At the DFT-r2SCAN level, NaLiAu2Si2 (space group No. 44) shows an enthalpy of formation of -0.34 eV atom⁻¹.

At the DFT-r2SCAN level, AgVCl6 (space group R-3) shows an enthalpy of formation of -1.05 eV atom⁻¹.

According to DFT-r2SCAN, SrCaPb (space group No. 166) has a cell volume per atom of 40.0 Å^3/atom. In experiments on SrCaPb (Pnma), the volume is 35.84 Å³/atom (diffraction).

At the r2SCAN+U level, KNaNi2O4 (space group C2/m) shows an enthalpy of formation of -1.28 eV atom⁻¹.

According to DFT-r2SCAN, Cu2ZnO3 (space group F222) has a cell volume per atom of 11.1 Å^3/atom.

At the DFT-PBE level, CsMgP (space group No. 129) shows a cell volume per atom of 30.5 Å^3/atom.

According to DFT-r2SCAN, KNaSO4 (space group No. 159) has a mass per unit volume of 2.36 g/cc, an energy above the convex hull of competing phases of 36 meV per atom and an energy of cohesion of 4.30 eV atom⁻¹.

According to DFT-r2SCAN, TlSe-type TlInS2 (space group No. 140) has a magnetic moment of 0.00 μB/atom.

According to DFT-r2SCAN, CuCr(SO4)3 (space group No. 148) has a computed bandgap of 0.49 eV.

At the DFT-r2SCAN level, Ni21Be2B6 (space group No. 225) shows a computed bandgap of 0.00 eV.

At the r2SCAN+rVV10 level, LiClO4·H2O (space group No. 1) shows an enthalpy of formation of -0.80 eV atom⁻¹. Experiment gives LiClO4(H2O)1 (phase not stated) a formation enthalpy of -166.6 kcal/mol, or -0.8027 eV/atom (298 K).

According to r2SCAN, harmonic, SrCa(CO3)2 (space group R-3) has a lowest zone-center optical phonon frequency from r2SCAN (imaginary modes shown as negative) of 48 cm^-1, a frequency of the top phonon branch at Γ at the r2SCAN level, ignoring LO-TO splitting of 1442 cm^-1, an ω_min at cell-doubling q-points (r2SCAN, negative if imaginary) of -51 cm^-1, a r2SCAN most negative phonon frequency (0 if no imaginary modes) of -51 cm^-1 and a maximum phonon frequency (r2SCAN) of 1553 cm^-1.

At the DFT-HSE06 level, Cs4PdSn4 (space group No. 23) shows a computed minimum direct energy gap of 1.10 eV.

According to r2SCAN+rVV10, Se2S10 (space group Pnnm) has an enthalpy of formation of 0.03 eV atom⁻¹.

At the r2SCANh level, CaSiP2 (space group No. 122) shows an enthalpy of formation of -0.81 eV atom⁻¹.

According to r2SCAN+rVV10, CsRb3Cl4 (space group No. 229) has a cell volume per atom of 30.7 Å^3/atom.

According to PBE0, LiCaAlF6 (space group P-31c) has a cell volume per atom of 11.7 Å^3/atom. In the lab, it shows a volume of 11.57 Å³/atom (diffraction).

At the r2SCAN+rVV10 level, HgIBr (space group No. 198) shows a magnetic moment of 0.00 μB/atom.

According to r2SCAN+U, AgCrF7 (space group No. 74) has a cell volume per atom of 15.0 Å^3/atom.

According to r2SCAN+rVV10, Na2LiAs (space group No. 63) has a mass per unit volume of 2.38 g/cc, an energy above the convex hull of competing phases of 65 meV per atom and an energy of cohesion of 2.31 eV atom⁻¹.

According to DFT-r2SCAN, Cs2NaLaSb2 (space group No. 72) has a mass per unit volume of 4.11 g/cc and an energy of cohesion of 2.79 eV atom⁻¹.

According to r2SCAN+U, BaCrReO6 (space group No. 216) has a magnetic moment of 0.00 μB/atom.

At the DFT-r2SCAN level, LaRh2Sn2 (space group No. 129) shows a computed bandgap of 0.00 eV.

According to DFT-r2SCAN, BaCrRuH6 (space group Cc) has a computed bandgap of 0.68 eV.